Within PBE, HfZn$_{2}$Ge [P4/mmm, #123] is found to have a cell volume per atom of 16.6 Å^3/atom. Within PBE, Cd4SSeTe2 [P3m1] (P3m1 order with 30% unlike pairs) is found to have a D$_{calc}$ of 5.298 g/cm³, a mean NN distance of 2.699 Å, an a of 4.485 Å and a cell length c of 29.35 Å. ordered Cd$_{0.25}$Zn$_{0.75}$O [Cm, #8] (under biaxial strain of +2.25% in the (001) plane) was studied in PBEsol+D3(BJ), where its calculated minimum direct energy gap equals 0.170 eV. As measured, Cd0.25Zn0.75O (alloy, P63mc) has a band gap of 2.46 eV (film, near-band-edge luminescence). Within LDA, ordered Ga$_{0.25}$Al$_{0.75}$N [P-43m, #215] (at 4 GPa) is found to have a calculated energy band gap of 3.41 eV. Measurements on Ga0.25Al0.75N (alloy, P63mc) find a band gap of 5.2 eV (film, doped, 295 K, photoluminescence). Within PBE+U, BaGd$_{2}$FeSe$_{5}$ [I4/mcm, #140] is found to have an a of 8.091 Å and a cell length c of 14.11 Å. ordered W$_{0.5}$Mo$_{0.5}$GeSi [Cm, #8] was studied in PBEsol, where its mean density of states in a window of roughly ±0.2 eV centred on E$_{F}$ equals 0.143 states/eV per atom. Within PBEsol, NaMgAlSe$_{3}$ [C2/c, #15] (remark: without LO-TO splitting) is found to have a top zone-centre optical mode of 438 cm-1. Li$_{2}$ZrMoO$_{6}$ [R3, #146] was studied in PBE (remark: doubtful), where its effective mass of electrons equals 1.55 m_e. A two-dimensional crystal of yttrium(III) chloride (biaxially strained in plane by +0.75%) was studied in HSE06@PBE, where its valence band maximum below the vacuum level equals 9.40 eV. Within GFN1-xTB (tight binding), ordered GaP$_{0.4}$As$_{0.6}$ [R3m, #160] (+0.75% uniaxial strain parallel to [11-20]) is found to have a cell volume per atom of 23.4 Å^3/atom. ordered Mg$_{0.75}$Zn$_{0.25}$O [Cmmm, #65] (-3% biaxial (001) strain at constant perpendicular cell length) was studied in PBEsol, where its lowest zone-center optical phonon frequency (negative if imaginary) equals 175.0 cm-1. Within PBE+D3(BJ), In$_{2}$SbI [P6$_{3}$mc, #186] (under biaxial strain of +2% in the (0001) plane) is found to have an out-of-plane strain ε$_{⊥}$ for the (0001) orientation of -1.456 %. Within PBE, Lu3Mn2CoSn6 [Cmmm] is found to have a net magnetic moment μ of 0.48 μ_B/atom. Within PET-OMat-S (machine-learned potential), MgY$_{2}$Se$_{4}$ [Fd-3m, #227] is found to have an E$_{f}$ of -1.72 eV atom⁻¹. Within GFN1-xTB (tight binding), GeBi$_{4}$Te$_{7}$ [P-3m1, #164] (under biaxial strain of -0.5% in the (0001) plane) is found to have a cell volume per atom of 28.8 Å^3/atom. Within HSE03, ordered Ga$_{0.25}$Al$_{0.75}$As [R3m, #160] is found to have a calculated minimum direct energy gap of 1.739 eV. When Ga0.25Al0.75As (alloy, F-43m) is measured, the smallest direct gap is 2.42 eV (300 K, Schottky barrier photoresponse).